Simulation summary

* Li₂Te, (111) film, roughly 11 Å in thickness, outermost Li sites occupied by In: GGA-PBEsol calculated electronic band gap 1.59 eV
* InP: WC calculated electronic band gap 0.31 eV [expt.: band gap 1.35 eV (sphalerite, at Γ)]
* In₂GaAl₃P₅N (#157): HSE06@PBE calculated electronic band gap 1.35 eV
* NaZnSb, (100) film, roughly 9 Å in thickness, outermost Zn sites occupied by Mg: GGA-PBEsol calculated electronic band gap 0.31 eV
* K₄AgAuBi₂ (#12): DFT-LDA calculated electronic band gap 0.95 eV
* tetragonal ZrO₂ (100), 21.7 Å thin film: HSE06@PBE calculated electronic band gap 5.50 eV [expt.: bulk ZrO2 (tetragonal, P42/nmc): band gap 5.8 eV]
* NbOBrI (#5), sheet, 1 ML: PBE+D3(BJ) calculated electronic band gap 0.85 eV
* Sc₄O₃S₃ (#155): DFT-LDA calculated electronic band gap 1.21 eV
* Ni2GeSi (P21/m), (001) surface, 11.3 Å film: rev-vdW-DF2 calculated electronic band gap 0.00 eV
* HfGeO4 (P2/c), (001) surface, 7.4 Å film: HSEsol calculated electronic band gap 4.28 eV
* palmierite-type Ba₃Nb₂O₈: DFT-LDA calculated electronic band gap 4.45 eV
* Li₂HfO₃ (100) (#12), 18.7 Å thin film: DFT-LDA calculated electronic band gap 4.14 eV
* zincblende SiC (110), hydrogen-terminated film, 7.7 Å thick: HSE06@PBE calculated electronic band gap 3.03 eV [expt.: bulk SiC (3C, F-43m): band gap 2.2 eV (298 K)]
* BeSiCTe (R3m), sheet, 4 layers: r2SCAN+D3(BJ) calculated electronic band gap 0.00 eV
* Pt2Mo-type VNi₂ (001) (#71), 15.0 Å thin film: r²SCAN calculated electronic band gap 0.00 eV
* w-BN (P63mc), (10-10) surface, 11.1 Å film: HSE06@PBE calculated electronic band gap 5.30 eV [expt.: bulk BN (phase not stated): band gap 6.4 eV (300 K, indirect)]
* ordered RhSi₀.₅Ge₀.₅ (010) (#26), 6.4 Å thin film: GGA-PBE calculated electronic band gap 0.00 eV
* K₅NaAu₂O₂ (#139): GGA-PBEsol calculated electronic band gap 0.64 eV
* Cd3Ga2GeO8 (Cm): PBE0@PBE calculated electronic band gap 2.42 eV
* InSb₂Se₄Br (#12), sheet, 2 ML: DFT-LDA calculated electronic band gap 1.12 eV [expt.: bulk InSb2Se4Br (C2/m): band gap 1.35 eV (UV-vis diffuse reflectance)]
* AlNbO4 (P21): HSE calculated electronic band gap 4.06 eV
* GePtS₂Se₂ (#10), sheet, 2 ML: HSEsol calculated electronic band gap 1.52 eV
* ZnCdSiGeO₆ (#146): RPBE calculated electronic band gap 2.17 eV
* SnO₂ (#180): GGA-PBE calculated electronic band gap 1.80 eV [expt.: SnO2 (P42/mnm): band gap 3.5 eV (n-type electrode)]
* IrNi₂Cu (#47): GGA-PBEsol calculated electronic band gap 0.00 eV
* TiMoAl₄ (001) (#12), 6.0 Å thin film: r²SCAN calculated electronic band gap 0.00 eV
* BiSbNb2Cl16 (C2): GGA-PBE calculated electronic band gap 1.55 eV
* GaTeCl (#58), sheet, 3 ML: PBE+D3(BJ) calculated electronic band gap 2.19 eV
* Al2TeSe (R3m), sheet, 1 layer: HSE06@PBE calculated electronic band gap 2.20 eV
* ordered Si₀.₅Ge₀.₂₅Sn₀.₂₅ (11-20) (#156), hydrogen-terminated film, 6.1 Å thick: GGA-PBE calculated electronic band gap 1.96 eV
* HfZrS₂Se₂ (#12): HSE06@PBE (remark: doubtful: the step to a band edge, which was taken from another method's bands, may not hold here) calculated electronic band gap 1.04 eV
* Li₂TaNbO₆ (#5): GGA-PBEsol calculated electronic band gap 3.76 eV